Computed values

In experiments on HfSi (Pnma), the volume is 16.97 Å³/atom (diffraction). With PET-OMat-S (machine-learned potential), we obtain for FeB-type HfSi [Pnma] a volume of 17.2 Å3/atom.